Calculated properties

| compound | space group | case | theory | remark | result | experiment |
|---|---|---|---|---|---|---|
| Co2Pd8Pt | C2/m | - | EAM (force field) | - | compression modulus 199 GPa | - |
| Ni5Pd | P-62m | - | DFT (r2SCAN) | - | compression modulus 201 GPa | - |
| CoNi4Ru2Al4 | P3m1 | - | AM05 | - | D(E) averaged from about 0.4 eV below to about 0.4 eV above EF 0.968 states/eV per atom; spin polarization ratio near the Fermi energy -5.69 %; highest spin moment of any atom 0.190 Bohr magnetons | - |
| Fe2PtRh5 | I4/mmm | - | PET-OMat-S (machine-learned potential) | without LO-TO splitting | highest-frequency Γ mode without LO–TO splitting 246 cm⁻¹ | - |
| MgV3N | Pm-3m | - | PET-OMat-S (machine-learned potential) | - | cell volume per atom 12.9 Å3/atom | - |
| half-Heusler NiMnSb | F-43m | +1.5% biaxial strain in the (001) plane | DFT (LDA) | - | cell volume per atom 16.2 Å3/atom | unstrained NiMnSb (F-43m): volume = 17.23 Å³/atom (diffraction) |
| MgTiF6 | R-3 | - | vdW-DF3-opt1 | - | calculated min. direct gap 4.937 eV | - |
| Hf3PtS2Se6 | P2/m | - | HSE06+D3 | - | calculated min. direct gap 0.925 eV | - |
| C50H48N6S2 | P-1 | - | PBE0 | - | calculated energy gap 1.76 eV | - |
| Nb6Pd7 | R-3m | - | hybrid DFT (HSE06) | - | calculated energy gap 0.00 eV | - |
| O8PbRb2Se2 | R-3m | - | DFT (PBEsol) | - | compression modulus 39 GPa | - |
| GeSSe5Sn2 | P3m1 | - | rVV10 | without LO-TO splitting | highest-frequency Γ mode without LO–TO splitting 279 cm⁻¹ | - |
| HgMg2S2Te | I-4m2 | - | DFT (r2SCAN) | - | average electron effective mass 0.21 m₀ | - |
| CdHgSeTe | P-4m2 | - | Stillinger-Weber (force field) | - | cell volume per atom 30.8 Å3/atom | - |
| MgO16W4Zn3 | C2 | - | DFT (r2SCAN) | - | cell volume per atom 11.0 Å3/atom | - |
| CoS | P63/mmc | - | DFT (r2SCAN) | - | optical reflectance for 589 nm light 55.93 %; refractive index at 589 nm 3.004; Im(ñ) at 589 nm 3.352; refractive index at 193 nm 1.703; Im(ñ) at 193 nm 1.248 | - |